With PET-MAD-S 1.6 (machine-learned potential), we obtain for ordered K₀.₅Rb₁.₅NaIrBr₆ (space group #8) a G_VRH of 6.07 GPa, a polycrystalline Young's modulus (Hill) of 15.30 GPa, a maximum phonon frequency at Γ (simulation cell) of 227.2 1/cm, a Rb₂NaIrBr₆–K₂NaIrBr₆ mixing energy (P-3m1 endmembers as reference) of 0.042 meV per atom, a Hill-averaged Poisson ratio of 0.259 and an isotropic aggregate VP of 2.096 km/s.

Calculations on H_O in t-lanthanum vanadate (12.5% H doping) with PBEsol+DMFT yield a largest paramagnetic-state d-shell local moment at long times of 1.000 μ_B and a largest unscreened (instantaneous) d-shell local moment of 1.630 μ_B.

Calculations on WMn₂Si (110) (space group #225) (thickness t = 8.1 Å) with DFT-HSE06 yield a density of states N(E) averaged over approximately EF ± 0.2 eV of 0.242 states/eV per atom, a spin polarization near the Fermi level of 2.79 % and a maximum local spin moment of 3.233 μ_B.

Calculations on Hg_Zn in VMnRuZn (space group #216) (1 out of 8) with BEEF-vdW (remark: doubtful: it includes the strain energy of another functional's geometry) yield a ΔE_sub of 1.94 eV.

Calculations on neutral V_N (site 1 of 4) in Sc₂InN₃ (space group #47) (supercell size: 24 atoms, reference: pure elements) with PET-OMat-S+D3(BJ) (machine-learned potential) yield a ΔEf of 2.81 eV.

With HSE06+D3(BJ), we obtain for I substituting for Se in V2Se (space group P4/nmm) (1 in 8) a density of states N(E) averaged over approximately EF ± 0.4 eV of 0.563 states/eV per atom.

Calculations on D1a WNi₄ with OFR2 (remark: doubtful: it includes the strain energy of another functional's geometry) yield a formation enthalpy of -0.11 eV atom⁻¹.

Calculations on AgCu₂AlIn₃ (space group #38) with PET-OMat-S (machine-learned potential) (remark: doubtful: the cell and its end members may not have kept one structure) yield an AgCu₂Al₄–AgCu₂In₄ mixing energy (I4mm endmembers as reference) of 47.03 meV per atom.

With N12, we obtain for Ir_Co (site 2 of 3) in Mn₃Co₄Pt (space group #115) (1 out of 16) (remark: doubtful: it includes the strain energy of another functional's geometry) a ΔE_sub of -0.06 eV.

Calculations on Ca₄InSb (101) (space group #123) (thickness t = 8.6 Å) with r2SCAN+SOC yield an EA of 2.17 eV.

Calculations on YPd₇Si₂ (100) (space group #139) (thickness t = 4.0 Å) with r2SCAN+D3(BJ) yield an E_vac − EF of 4.21 eV.

Calculations on Hf substituting for Cr in Ta2CrC3 (space group P-3m1) (1 in 8) with DFT-r2SCAN (remark: doubtful: two programs disagree under PBEsol) yield a density of states N(E) averaged over approximately EF ± 0.4 eV of 0.263 states/eV per atom and a net spin magnetic moment per cell of 16.97 μ_B.

Calculations on YSc₄Ir₅ (space group #123) with DFT-PBEsol yield a G_VRH of 82.66 GPa, a polycrystalline Young's modulus (Hill) of 214.0 GPa, an elastic stiffness c11 of 300.7 GPa, an elastic stiffness c12 of 84.30 GPa, an elastic stiffness c13 of 127.3 GPa and an elastic stiffness c33 of 284.7 GPa.

With DFT-PBEsol, we obtain for Bi_Hg (site 1 of 2) in AgHg₂BSe₄ (space group #82) (1 out of 8) (remark: doubtful) a ΔE_sub of 0.81 eV.

Measurements on Po (R-3m) find a volume of 36.61 Å³/atom (diffraction). Calculations on polonium (space group #166) with DFT (LDA) (remark: doubtful) yield an atomic volume of 35.7 A^3/atom.

With SevenNet-l3i5 (machine-learned potential), we obtain for neutral V_Rb in Rb₂NbSeCl₅ (space group #107) (supercell size: 36 atoms, reference: pure elements) a ΔEf of 3.31 eV.

Calculations on La₂FeGaC (space group #123) with DFT-HSE06 (remark: doubtful) yield an elastic stiffness c44 of 38.68 GPa, a Hill-averaged Poisson ratio of 0.266, an isotropic aggregate VP of 4.578 km/s, an isotropic aggregate VS of 2.587 km/s and a θD^el of 303.4 K.

With DFT-r2SCAN, we obtain for Ti_Sc (site 3 of 4) in Sc₄GaAl₂N₇ (space group #8) (1 out of 12) a lattice parameter a of 13.39 angstrom, a unit-cell edge length b of 3.061 angstrom, a cell parameter along the c axis of 7.512 angstrom, a doped-site bond distance d_avg, averaged over the 6 nearest neighbours of 2.129 angstrom and a relative variation of the volume per atom of -1.108 %.

Calculations on neutral V_I in a sheet of cadmium iodide (36-atom supercell) with DFT (LDA) (remark: doubtful) yield an E_vac − EF of 3.66 eV.

With HSE12s, we obtain for Nb substituting for V (8-fold site) in V7Sn (space group I4/mmm) (1 in 28) a density of states N(E) averaged over approximately EF ± 0.4 eV of 0.781 states/eV per atom.

With DFT-r2SCAN, we obtain for neutral Li_Se (3-fold site) in Cs₂Li₂ThSe₄ (space group #12) (27-atom supercell) (remark: doubtful) a calculated largest energy gap near the Fermi level of 1.226 eV.

With HSEsol, we obtain for Rh₄PtGa₅ (110) (space group #123) (thickness t = 8.3 Å) a density of states N(E) averaged over approximately EF ± 0.2 eV of 0.306 states/eV per atom.

With DFT-r2SCAN, we obtain for the (100) surface of Rb2PBr5 (space group I4mm) (15.4 Å film) a surface energy per unit area of 0.11 J m-2.

Calculations on ordered In₀.₅Al₀.₅As₀.₇₅Sb₀.₂₅ (space group #38) with WC (remark: doubtful: it includes the strain energy of another functional's geometry) yield a formation enthalpy of -0.26 eV atom⁻¹.